First-principles data

Q: What does PBE+D3 give for CoLi<sub>3</sub>MnNiO<sub>6</sub> (C2, monoclinic)?
A: The lattice constant a is 4.943 Å, the lattice constant b is 8.585 Å, the lattice constant c is 4.974 Å and the cell angle β is 109.47 degrees.

Task: estimate the r2SCAN+rVV10 result for Tl4Nb2S11 (P-1).
Answer: formation energy -0.7 eV/atom

Q: What does optB86b-vdW give for perovskite O<sub>3</sub>TiY?
A: The spin moment of Ti is 0.62 μB.
As measured, it has an ordered moment of 0.753 μB (for Ti, 2 K, neutron powder diffraction).

Task: estimate the DFT (LDA) result for FeB-type HfSi.
Answer: formation energy -0.9 eV/atom
As measured, it has a formation enthalpy of -34 kcal/mol (298 K, listed as formation energy).